Calculated properties

Task: estimate the HSE06@PBE result for rock-salt sodium bromide (at 2 GPa).
Answer: theoretical smallest direct gap 5.610 eV
Measurements on NaBr (NaCl structure, Fm-3m) at ambient pressure find a band gap of 7.5 eV (approximate value).

Q: What does DFT (PBE) give for B3 aluminium arsenide (+4.5% uniaxial strain along [001], other dimensions held)?
A: The theoretical smallest direct gap is 1.325 eV.
Experimentally, unstrained AlAs (F-43m) has a smallest direct gap of 3.02 eV.

Q: What does AM05 give for GaBNP in P3m1 (+2.4% biaxial strain in the (0001) plane)?
A: The theoretical smallest direct gap is 0.366 eV.

Q: What does B3LYP give for 2H-SnS2 in P-3m1?
A: The theoretical smallest direct gap is 2.933 eV.
When it is measured, the smallest direct gap is 2.88 eV (optical measurement).